We ran PET-MAD-S 1.6 (machine-learned potential) on PtCuAl2 (Cmme) and found that its energy of formation is -0.7 eV per atom.

We ran optB88-vdW on Sc4Sb2AsTe (Cmmm) (remark: doubtful: it includes the strain energy of another functional's geometry) and found that its energy of formation is -1.2 eV per atom.

When In2TlAl2Sb5 (Imm2) is calculated with r2SCAN+SOC, the energy of formation is -0.2 eV per atom.

When ordered Ti2In0.5Al0.5 (P-6m2) is calculated with DFT-PBEsol, the energy of formation is -0.2 eV per atom.

We ran r2SCAN+D4 on Cd2ZnSeTeS (Cc) (remark: doubtful: it includes the strain energy of another functional's geometry) and found that its energy of formation is -0.7 eV per atom.

We ran rev-vdW-DF2 on Ru3Mo3Al2 (R32) and found that its energy of formation is -0.1 eV per atom.

We ran DFT (r2SCAN) on ZrCu4Ga (F-43m) and found that its energy of formation is -0.2 eV per atom.

When WV2S5Te (Cm) is calculated with rVV10, the energy of formation is -0.8 eV per atom.

When Ta2WMo (P4/mmm) is calculated with PET-OMAD-S (machine-learned potential), the energy of formation is -0.1 eV per atom.

When wurtzite GaSb (P63mc) is calculated with DFT-PBEsol, the energy of formation is -0.1 eV per atom. When GaSb (F-43m) is measured, the formation enthalpy is -41.9 kJ/mol.

We ran DFT-PBEsol on LaAuAs (P3m1) and found that its energy of formation is -1.0 eV per atom.

When Sr4Mn4Sn3Ge (I4mm) is calculated with PET-OMat-S (machine-learned potential) (remark: not the ground state), the energy of formation is -0.3 eV per atom.

We ran DFT (r2SCAN) on Ta3NbAs4 (C2) and found that its energy of formation is -0.7 eV per atom.

We ran MACE-MPA-0 (machine-learned potential) on NaAlSe2 (R-3m) and found that its energy of formation is -1.0 eV per atom.

We ran DFT (r2SCAN) on Cs2KZrOBr5 (I4mm) and found that its energy of formation is -2.2 eV per atom.

When LaBiCu2O2Te2 (P4mm) is calculated with vdW-DF-cx (remark: doubtful: it includes the strain energy of another functional's geometry), the energy of formation is -1.3 eV per atom.

When Cu5Ag3 (Amm2) is calculated with DFT-PBEsol, the energy of formation is 0.1 eV per atom.

We ran PET-MAD-S 1.6 (machine-learned potential) on K2CuBi (Cmcm) and found that its energy of formation is -0.3 eV per atom.

We ran vdW-DF3-opt1 on Pb2SeTe (Pmmn) (remark: doubtful: it includes the strain energy of another functional's geometry) and found that its energy of formation is -0.5 eV per atom.

We ran MACE-MPA-0 (machine-learned potential) on Sc2AlC (P63/mmc) and found that its energy of formation is -0.5 eV per atom.

When Ti2RuB2 (P4/mbm) is calculated with hybrid DFT (HSE06) (remark: doubtful: it includes the strain energy of another functional's geometry), the energy of formation is -1.1 eV per atom.

When In2Si2O7 (P21/c) is calculated with DFT (r2SCAN), the energy of formation is -2.5 eV per atom.

When VNi2Si2 (P4/mbm) is calculated with LAK (remark: doubtful: it includes the strain energy of another functional's geometry), the energy of formation is -0.3 eV per atom.

We ran WC on Ta2HfMoP4 (Pmm2) (remark: doubtful: it includes the strain energy of another functional's geometry) and found that its energy of formation is -1.0 eV per atom.